Computed values

Task: estimate the DFT-r2SCAN result for HfTa4C3N (Cm) (uniaxial strain ε = +1% along [100]) (remark: doubtful: two programs disagree under PBEsol).
Answer: extinction coefficient at 589 nm 3.726 and extinction coefficient at 193 nm 1.833

Q: What does HSE06+D3 give for SiH4 (C2/c) (under an applied pressure of 4 GPa)?
A: The onset of strong absorption (10 per μm) is 7.412 eV, the reflectance at 589 nm is 7.658 %, the refractive index at 589 nm is 1.765, the extinction coefficient at 589 nm is 0.000, the refractive index at 193 nm is 2.192 and the extinction coefficient at 193 nm is 0.000.

Q: What does DFT-PBEsol give for CaPd5 (F-43m) (lattice parameters set to SrPd5 values)?
A: The mean distance to the nearest neighbour is 2.791 Å and the mean distance from the Ca site to its 16 nearest neighbours is 3.138 Å.

Task: estimate the rMS-RPBEl result for Ba3SrTi4O10 (I4/mmm).
Answer: density of states within about 0.4 eV of the Fermi level 0.307 states/eV per atom, spin polarisation near the Fermi level 15.76 % and largest spin moment on one atom 0.264 μB

Q: What does r²SCAN+D3(BJ) give for MnFeSe2 (P-4m2) (+1.5% uniaxial strain along [001])?
A: The volume is 19 Å³ per atom.

Q: What does DFT-PBEsol give for Bi2Sn3P6 (R3m)?
A: The energy of formation is 0.0 eV per atom.

Task: estimate the DFT-r2SCAN result for CaCu4P2 (Cmmm).
Answer: volume 14 Å³ per atom

Q: What does MACE-MPA-0 (machine-learned potential) give for NbMnRuGa (F-43m) (biaxially strained by -1.5% in the (001) plane)?
A: The volume is 14 Å³ per atom.

Task: estimate the DFT (LDA) result for Ta2TiWCo8 (P-4m2) (under an applied pressure of 6 GPa).
Answer: net moment 0.0 μB per atom

Task: estimate the AM05 result for LiOsBr6 (R-3m) (under an applied pressure of 1 GPa).
Answer: volume 31 Å³ per atom

Q: What does DFT-r2SCAN give for K2NbVS4 (P-6m2)?
A: The elastic constant C33 is 172.8 GPa, the elastic constant C44 is 45.92 GPa, the Poisson's ratio (Hill average) is 0.231, the longitudinal speed of sound in a polycrystal is 6.162 km/s, the transverse speed of sound in a polycrystal is 3.646 km/s and the elastic Debye temperature is 447.5 K.

Task: estimate the RPA@r²SCAN result for AgCu (P4/mmm) (remark: doubtful: it includes the strain energy of another functional's geometry).
Answer: energy of formation 0.1 eV per atom

Q: What does r²SCAN+D3(BJ) give for C5H4N2O3S2 (P-1) (under an applied pressure of 1 GPa)?
A: The volume is 10 Å³ per atom.
Measurements on C5H4N2O3S2 (P-1) at ambient pressure find a volume of 11.38 Å³/atom (293 K, diffraction).

Task: estimate the DFT-HSE06 result for Sn2SiSe3S (Cm) (Cm ordering, 33% unlike pairs).
Answer: energy relative to the Cm order with 56% unlike pairs -1.268 meV/atom

Q: What does r²SCAN+D4 give for Ga3Al3P4N2 (P3m1) (biaxially strained by -1.2% in the (11-20) plane)?
A: The volume is 16 Å³ per atom.

Task: estimate the MS-B86bl result for PdCo3GeSi3 (R3) (under an applied pressure of 5 GPa).
Answer: density of states within about 0.2 eV of the Fermi level 0.424 states/eV per atom

Q: What does BEEF-vdW give for CrPt4NiP (P4/mmm)?
A: The energy of formation is -0.3 eV per atom.

Q: What does DFT-r2SCAN give for MoMnAs (P-43m)?
A: The density of states within about 0.4 eV of the Fermi level is 0.397 states/eV per atom and the energy relative to the F-43m order is 278.2 meV/atom.

Q: What does PET-OMat-S+D3(BJ) (machine-learned potential) give for Cu2CdSiTe4 (Aem2)?
A: The shear modulus (Hill average) is 20.13 GPa, the Young's modulus (Hill average) is 53.71 GPa, the highest zone-centre vibration of the computed cell is 339.2 cm⁻¹, the energy relative to the I-42m order is 22.21 meV/atom, the Poisson's ratio (Hill average) is 0.334 and the longitudinal speed of sound in a polycrystal is 3.702 km/s.

Task: estimate the OFR2 result for CuPd3Au2Sn8 (Pm).
Answer: density of states within about 0.4 eV of the Fermi level 0.360 states/eV per atom

Q: What does r²SCAN+D3(BJ)-ATM give for C9H6FNO3Se (P-1) (remark: without LO-TO splitting)?
A: The top optical phonon is 3270 cm⁻¹.

Q: What does LAK give for Sn3Bi6Te11Se (Cm)?
A: The mean electron mass is 0.17 electron masses.

Q: What does GFN1-xTB (tight binding) give for TiO2(B) (C2/m) (+1% uniaxial strain along [100], other dimensions held)?
A: The energy relative to the unstrained cell is 0.744 meV/atom and the uniaxial stress, positive in tension is 2.204 GPa.

Task: estimate the DFT-r2SCAN result for Pb2MgSe3 (Immm).
Answer: hole mass (harmonic mean over directions) 0.222 m_e